Simulation summary

Q: What does r2SCAN meta-GGA give for ordered In<sub>0.75</sub>Al<sub>0.25</sub>N [Cm, no. 8]?
A: The incompressibility is 154 GPa.

Task: estimate the r2SCAN meta-GGA result for the GaCa<sub>3</sub>N(100) surface [Pm-3m, no. 221].
Answer: E<sub>surf</sub> 0.69 J m⁻²

Q: What does HSEsol give for LaV3O9 [C2221]?
A: The computed bandgap energy is 4.25 eV.

Q: What does r2SCAN+DMFT at 600 K with a fixed double counting, paramagnetic give for TlTi<sub>3</sub>C [Pm-3m, no. 221]?
A: The paramagnetic DMFT band gap is 0.0 eV, the DMFT mass enhancement is 1.34, the Sommerfeld constant per formula unit calculated within DMFT is 14.3 mJ/(mol K²), the largest equal-time local moment along one axis in DMFT is 1.59 μ_B and the maximum persistent local moment μ<sub>loc</sub> (one Cartesian component, paramagnetic DMFT) is 0.23 μ_B.

Task: estimate the r2SCAN meta-GGA result for lithium hexahydroxostannate (Li<sub>2</sub>Sn(OH)<sub>6</sub>) [P-31m, no. 162].
Answer: net magnetic moment μ 0.00 μB per atom

Q: What does r2SCAN+U+rVV10 give for inverse trirutile Cr2WO6 [P42/mnm]?
A: The net magnetic moment μ is 0.00 μB per atom.

Task: estimate the r2SCAN+rVV10 result for the sulvanite-type copper vanadium telluride(111) surface [P-43m, no. 215] (remark: may be polar).
Answer: E<sub>surf</sub> 0.69 J m⁻²

Task: estimate the the RPA on the volume (on r2SCAN's orbitals) result for Be<sub>3</sub>SrO<sub>4</sub> [P-62c, no. 190].
Answer: V<sub>0</sub> (RPA) 10.15 A^3/atom
In the lab, it shows a volume of 10.21 Å³/atom (diffraction).